## tetragonal NiPd5Fe2 (space group I4/mmm)
HSE06 hybrid DFT results
magnetic moment: 1.24 μB per atom

## triclinic CuNb2O6 (space group P-1)
HSE06 hybrid DFT results
remark: not the ground state
magnetic moment: 0.11 μB per atom

## FeCo5Al4, thin (110)-oriented layer, approx. thickness 8 Å, Sn instead of the outermost Al
DFT-LDA results
magnetic moment: 0.46 μB per atom

## Sr2IrCuO6 (space group I4/m)
PBEsol+SOC results
remark: not the ground state
magnetic moment: 0.00 μB per atom

## monoclinic In2V2O7 (space group C2/m), (110) surface, slab thickness = 10.3 Å
vdW-DF-cx results
magnetic moment: 0.00 μB per atom

## tetragonal Ca2FeO3Br (space group P4/nmm)
rVV10 results
remark: not the ground state
magnetic moment: 0.60 μB per atom

## Co2Ni3As2, thin (010)-oriented layer, approximately 11 Å thick, indexed in the ordered unit cell, with Fe on the outermost Co sites
N12 results
magnetic moment: 0.37 μB per atom

## rhombohedral La2FePdO6 (space group R-3), (11-20) surface, slab thickness = 11.3 Å
r2SCAN meta-GGA results
remark: not the ground state
magnetic moment: 0.40 μB per atom

## V3Mn2Al2 (space group R-3m), (10-11) surface, 10.6 Å film
GGA-PBEsol results
magnetic moment: 0.23 μB per atom

## monoclinic IrCo7Ni2 (space group C2/m)
GGA-PBEsol results
magnetic moment: 1.28 μB per atom

## orthorhombic CsRbMgMnF6 (space group Pmmm)
mBEEF results
magnetic moment: 0.50 μB per atom

## tetragonal SmRuGe (space group P4/nmm), (100) surface, slab thickness = 4.3 Å
GGA-PBEsol results
magnetic moment: 1.87 μB per atom

## tetragonal HfFe4Ge2 (space group P42/mnm), (100) surface, slab thickness = 10.4 Å
GGA-PBEsol results
magnetic moment: 0.67 μB per atom

## hexagonal CoO (space group P63mc), (11-20) surface, slab thickness = 8.6 Å
r2SCAN meta-GGA results
remark: not the ground state
magnetic moment: 1.50 μB per atom

## tetragonal CaCo4In6 (space group I-42m), (001) surface, slab thickness = 9.5 Å
GGA-PBEsol results
magnetic moment: 0.28 μB per atom

## trigonal TaCr2S6 (space group P-31m)
rev-vdW-DF2 results
magnetic moment: 0.56 μB per atom

## Cu2MoCl6 (space group R3)
rVV10 results
magnetic moment: 0.22 μB per atom

## monoclinic CoI2O6 (space group P21), (001) surface, slab thickness = 9.3 Å
LDA+U results
magnetic moment: 0.33 μB per atom

## 1T-Li2NiO2, (0001) surface, slab thickness = 14.8 Å
HSE06 hybrid DFT results
magnetic moment: 0.40 μB per atom

## tetragonal TaCo4Al3 (space group I4/mmm), (100) surface, slab thickness = 4.1 Å
r²SCAN+rVV10 results
magnetic moment: 0.48 μB per atom

## tetragonal Np2Rh2In (space group P4/mbm), (100) surface, slab thickness = 11.2 Å
GGA-PBEsol results
magnetic moment: 1.39 μB per atom

## L10 CoNi
GGA-PBEsol results
magnetic moment: 1.18 μB per atom
measured: CoNi (alloy, Fm-3m): saturation moment per atom 1.235 μB (magnetic induction)

## tetragonal Ir2CoNi (space group I-4m2), (100) surface, slab thickness = 5.4 Å
GGA-PBEsol results
magnetic moment: 0.45 μB per atom

## rhombohedral Fe3CoNi3 (space group R3m), (11-20) surface, slab thickness = 6.2 Å
r2SCAN meta-GGA results
magnetic moment: 1.87 μB per atom